Within HSE06, ScTa3Zr2 (P-62m) is found to have an average volume per atom of 21 A^3/atom. Ca2SeTe (P4/mmm) was studied in PET-OMAD-S (machine-learned potential), where its average volume per atom equals 28 A^3/atom. K2NaLiTe2 (P-4m2) was studied in WC, where its average volume per atom equals 32 A^3/atom. Within HSE06, Cd2HgS2Te (Imm2) (+3% biaxial strain in the (010) plane) is found to have an average volume per atom of 30 A^3/atom. Within MS-PBEl, Zr4N (Cmmm) is found to have an average volume per atom of 20 A^3/atom. Within BEEF-vdW, ScAuAg (I4mm) is found to have an average volume per atom of 19 A^3/atom. Within BLYP, TiTe2 (Fd-3m) is found to have an average volume per atom of 32 A^3/atom. When TiTe2 (P-3m1) is measured, the volume is 26.76 Å³/atom (diffraction). Within LDA, NaSr2AcSe4 (P2/m) is found to have an average volume per atom of 29 A^3/atom. Ba2InSi3 (Cm) was studied in PET-OMat-S (machine-learned potential), where its average volume per atom equals 29 A^3/atom. Within PET-OMat-S (machine-learned potential), Sc2PN (P4/mmm) (at 1.5 GPa) is found to have an average volume per atom of 15 A^3/atom. NbAuAl2 (P4/mmm) (+1% (100) biaxial strain) was studied in HSE06, where its average volume per atom equals 16 A^3/atom. Within r²SCAN, TiVGe (I4/mmm) is found to have an average volume per atom of 15 A^3/atom.